Computed values

CeRuSi3 (100) surface (No. 107), 10.4-Å-thick slab; r2SCAN+SOC (remark: doubtful: it includes the strain energy of another functional's geometry); γ_surf: 1.49 J/m^2
Ca3Ni2O6 (No. 139); BEEF-vdW; magnetization M: 0.17 μB per atom
ScCoBN (No. 129); HSE06; density of electronic states g(E) within roughly 0.2 eV on either side of the Fermi level: 0.146 states/eV per atom
cubic spinel ZnGa2O4, point defect Pb_Ga, substitution level 1/8; r2SCAN+rVV10; substitution energy E_sub: 4.83 eV
Si2As2O (No. 36); PBEsol; median energy of optical excitations: 4.126 eV
RuAl2 (No. 139), point defect Hg_Al, 10% Hg substitution; r2SCAN; cell parameter a: 3.140 angstrom; cell length c: 8.630 angstrom; average bond length at the dopant site (14 nearest neighbors): 2.867 angstrom; relative change in mean atomic volume: 3.360 %
Y2IrGa (No. 123), point defect Vac_Y (q = 0), 32-atom supercell; r2SCAN; density of electronic states g(E) within roughly 0.4 eV on either side of the Fermi level: 0.534 states/eV per atom
NaZr2AsTe2 (11-20) surface (No. 166), 5.9-Å-thick slab; r2SCAN+SOC (remark: doubtful: it includes the strain energy of another functional's geometry); γ_surf: 0.81 J/m^2
TaMo3S7Te (No. 156), point defect As_S (site 1 of 7), substitution level 1/28; HSE06+D3(BJ); density of electronic states g(E) within roughly 0.4 eV on either side of the Fermi level: 0.174 states/eV per atom
InGaZnO4 (No. 160), point defect Pt_In, substitution level 1/4; r2SCAN; calculated maximum bandgap in the neighbourhood of the Fermi energy: 1.691 eV; calculated energy gap between occupied and unoccupied states: 0.000 eV; vs expt.: undoped InGaZnO4 (R-3m): band gap 3.27 eV (powder, optical gap)
SrCuNiP2 (No. 119), point defect Co_Ni, substitution level 1/5; HSE06; substitution energy E_sub: 1.12 eV
InAl2NP2 (No. 119); PBEsol (remark: without LO-TO splitting); maximum zone-center phonon frequency (no LO-TO splitting): 483 cm-1